First-principles data

Formula; Symmetry; Case; Theory; Remark; Result; experimental value
Nb1 Si2; Cmcm, No. 63; -1.2% (001) biaxial strain; MACE-MPA-0 (machine-learned potential); -; lowest optical phonon frequency at Γ (imaginary shown as negative) 96.43 cm-1; -
Ge1 In1 N2 Ta4; P6̄m2, No. 187; -; PBEsol; -; "electronic density of states near the Fermi level (within about 0.2 eV) 0.413 states/eV per atom; Voigt–Reuss–Hill shear modulus 86.05 GPa; Young's modulus (Voigt–Reuss–Hill average) 226.6 GPa; c11 281.6 GPa; c12 148.6 GPa; c13 171.8 GPa"; -
RbPCl6; C2/m; -; PBEsol; -; "cell parameter a 10.46 Å; lattice parameter c 7.644 Å; D_calc 2.413 g/cm^3; average nearest-neighbor distance 2.316 Å; conventional unit-cell parameter β 126.1 deg"; -
Mn1 O8 Sn2 Ti1; Immm, No. 71; -; HSE03; -; net magnetization 0.2 μB per atom; -
B20 RuGe; P2₁3, No. 198; biaxially strained by +2.25% in the (111) plane, cell otherwise fixed; PBEsol; -; "strain-induced change in total energy 19.61 meV per atom; average in-plane normal stress (+ tensile, − compressive) 9.347 GPa"; -
C1 Mo2 Si2 Sr1; P4/mmm, No. 123; strained +2.4% in shear between [100] and [001]; PET-OMAD-S (machine-learned potential); -; "strain-induced change in total energy 2.520 meV per atom; τ_shear 2.044 GPa"; -
Ti4Co3Cu; Pmmm; -; r²SCAN+rVV10; doubtful; formation enthalpy -0.3 eV per atom; -
Mo3 S6 Te2 W1; P3m1, No. 156; +1.2% (0001) biaxial strain; r²SCAN+rVV10; -; calculated E_g 0.3 eV; -
Cs1 O1; Cmce, No. 64; -; HSE06; -; calculated E_g 3.3 eV; -
AgCu5; P4/mmm; -; r²SCAN+SOC; -; volume per atom 12 Å3/atom; -
Cl1 Li4 N1; R3̄m, No. 166; +1% (0001) biaxial strain; GLLB-SC; doubtful; hole effective mass (harmonic mean over directions) 1.233 m0; -
Al5 As7 In2; I4̄m2, No. 119; -; PBEsol; -; volume per atom 24 Å3/atom; -
Ba2 Nb2 O7; C2/m, No. 12; -; PBEsol; without LO-TO splitting; ω_max(Γ) 883 cm-1; -
As1 B2 P1; Pmc2₁, No. 26; -; HSE06; -; volume per atom 13 Å3/atom; -
K2 Mg1 Te2; Ibam, No. 72; lattice fixed to that of K₂CdTe₂; CAM-B3LYP; -; calculated E_g 5.7 eV; -
Bi1 Br1 Te1; P2₁/m, No. 11; -; rVV10; -; volume per atom 37 Å3/atom; -
Au1 Bi1 La1 Na1; F4̄3m, No. 216; -; r2SCAN; -; effective mass of electrons 0.15 m0; -
In2AlP2As; Cm; -; optB86b-vdW; -; calculated smallest direct gap 0.771 eV; -
Hf1 Ir1 Mg1 Rh1; F4̄3m, No. 216; -; PBEsol; -; formation enthalpy -0.8 eV per atom; -
In1 Pt2 Zr1; Fm3̄m, No. 225; -; mBEEF; -; volume per atom 18 Å3/atom; -
AlGa2B2P5; Imm2; -; PBEsol; -; "Voigt–Reuss–Hill shear modulus 72.65 GPa; Young's modulus (Voigt–Reuss–Hill average) 177.6 GPa; largest normal-mode wavenumber at the simulation cell's Brillouin-zone center 692.5 cm-1; mixing energy relative to Al₃B₂P₅ and Ga₃B₂P₅ in the Imm2 structure -2.696 meV per atom; ν_H 0.222; Vickers hardness (empirical model) 10.97 GPa"; -
As1 Ti1; P6₃/mmc, No. 194; ε_[112̄0] = +1.5%, uniaxial; HSE06; -; volume per atom 17 Å3/atom; -
Ba1 Li2 O4 Ti1; I4̄2m, No. 121; -; PBEsol+U; -; incompressibility 80 GPa; -
CN; Pnnm; -; r²SCAN+D3(BJ); -; "lowest optical phonon frequency at Γ (imaginary shown as negative) 301.2 cm-1; mean high-frequency relative permittivity 5.041; directionally averaged long-wavelength refractive index 2.245"; CN (Pbca): refractive index 1.462 (film, at 670 nm, 100 K, two-laser interferometry)